First-principles data

At the DFT-PBE level, monoclinic Be3ZnO3Se (space group Pm) (uniaxially strained by -1.5% along [100]) shows a volume of 11.2 Å^3/atom.
At the rigid-ion Morse (force field) level, monoclinic Sr2ZrSnO6 (space group C2/m) shows a volume of 13.7 Å^3/atom.
At the DFT-PBEsol level, trigonal Ru6CN2 (space group P312) shows a volume of 11.1 Å^3/atom.
According to PBE+D3(BJ), MoSeS (space group P-6m2) has a volume of 18.4 Å^3/atom.
At the DFT-r2SCAN level, cubic ordered Al0.75In0.25 (space group Pm-3m) shows a volume of 18.4 Å^3/atom.
According to SevenNet-0 (machine-learned potential), monoclinic SnMgSi2O6 (space group C2/c) has a volume of 13.8 Å^3/atom.
According to DFT-r2SCAN, monoclinic ordered W0.5Mo0.5Pt (space group Pm) (uniaxially strained by +1.5% along [001]) has a volume of 15.4 Å^3/atom.
According to DFT-PBEsol, rhombohedral AgCrSSe (space group R3m) (uniaxially strained by +1.5% along [0001]) has a volume of 18.9 Å^3/atom.
According to PBE+U, cubic MnTi3O4F6 (space group Fm-3m) has a volume of 9.8 Å^3/atom.
At the DFT-PBEsol level, rhombohedral BiRuO3 (space group R3c) shows a volume of 11.8 Å^3/atom.
According to DFT-PBEsol, WAl2NbCo8 (space group P3m1) has a volume of 11.6 Å^3/atom.
At the DFT-PBEsol level, ZrTiSi4 (space group F222) shows a volume of 15.1 Å^3/atom.
According to DFT-PBEsol, orthorhombic PbTiS4 (space group Cmmm) has a volume of 22.5 Å^3/atom.
At the r2SCAN+D3(BJ)-ATM level, monoclinic HfSi3O8 (space group P2/m) shows a volume of 8.9 Å^3/atom.
According to MACE-MPA-0 (machine-learned potential), Sn2GeSe3 (space group P-3m1) (-2.25% biaxial strain in the (0001) plane) has a volume of 25.4 Å^3/atom.
At the DFT-r2SCAN level, tetragonal Ni5Mg4Ga (space group P4/m) shows a volume of 13.3 Å^3/atom.
At the DFT-PBEsol level, orthorhombic ordered Sn0.25Si0.75C (space group Amm2) (uniaxially strained by +1.6% along [100]) shows a volume of 11.8 Å^3/atom.
According to DFT-PBE, monoclinic Mg5ZnO6 (space group P2/m) (uniaxially strained by -1.2% along [001]) has a volume of 9.6 Å^3/atom.
According to PET-OMAD-S (machine-learned potential), Hf5Zr2N7 (space group C2/m) (-1% biaxial strain in the (010) plane) has a volume of 11.3 Å^3/atom.
At the MACE-MPA-0 (machine-learned potential) level, orthorhombic lithium metatantalate (LiTaO3) (space group Cmcm) shows a volume of 14.8 Å^3/atom. In the lab, LiTaO3 (R3c) shows a volume of 10.56 Å³/atom (diffraction).
According to DFT-PBEsol, beta-Ge3N4 (space group P63/m) (-1.5% uniaxial strain along [0001]) has a volume of 12.4 Å^3/atom.
According to DFT-PBEsol, trigonal K2As2SnS6 (space group P-3) (uniaxially strained by +0.75% along [11-20]) has a volume of 25.3 Å^3/atom. Experimentally, unstrained K2As2SnS6 (P-3) has a volume of 25.59 Å³/atom (293 K, diffraction).
At the DFT-PBEsol level, Lu4IrAuAg2 (space group R-3m) (-1.2% uniaxial strain along [0001]) shows a volume of 20.1 Å^3/atom.
At the DFT-PBE level, trigonal Ti2CN (space group P-3m1) shows a volume of 9.9 Å^3/atom.